{"compound": "Nb2Ru3Si2", "space_group": "R3m", "method": "r²SCAN", "mean atomic volume [Å^3/atom]": 15.3}
{"compound": "cubic BPS3", "space_group": "P2_13", "method": "r2SCAN+rVV10", "mean atomic volume [Å^3/atom]": 23.4}
{"compound": "hexagonal LiSc2HfC2", "space_group": "P6_3/mmc", "method": "r²SCAN", "mean atomic volume [Å^3/atom]": 17.4}
{"compound": "rhombohedral TiVO3", "space_group": "R-3", "method": "r2SCAN+rVV10", "mean atomic volume [Å^3/atom]": 10.2}
{"compound": "Mg2HgZn2Se5", "space_group": "I-4m2", "method": "r2SCAN+rVV10", "mean atomic volume [Å^3/atom]": 25.1}
{"compound": "tetragonal Ra2AgO4", "space_group": "I4/mmm", "method": "r²SCAN", "mean atomic volume [Å^3/atom]": 17.1}
{"compound": "tetragonal ordered SnSb0.5P0.5", "space_group": "P4/nmm", "system": "without spin polarization", "method": "r²SCAN", "mean atomic volume [Å^3/atom]": 26.3}
{"compound": "HgPt2Se3", "space_group": "P-3m1", "method": "r²SCAN", "mean atomic volume [Å^3/atom]": 21.5, "experimental value": "HgPt2Se3 (C2/m): volume 23.82 Å³/atom (diffraction)"}
{"compound": "orthorhombic FeB2O4", "space_group": "C222_1", "method": "r2SCAN+U", "mean atomic volume [Å^3/atom]": 8.6}
{"compound": "hexagonal ScCo2", "space_group": "P6_3/mmc", "method": "r²SCAN", "mean atomic volume [Å^3/atom]": 13.8, "experimental value": "ScCo2 (Fd-3m): volume 13.63 Å³/atom (diffraction)"}
{"compound": "Ta3Mn2Fe2As", "space_group": "P4mm", "method": "r²SCAN", "mean atomic volume [Å^3/atom]": 13.6}
{"compound": "tetragonal Ba2OTe", "space_group": "P4/nmm", "method": "r²SCAN", "mean atomic volume [Å^3/atom]": 32.4, "experimental value": "volume 31.49 Å³/atom (200 K, diffraction)"}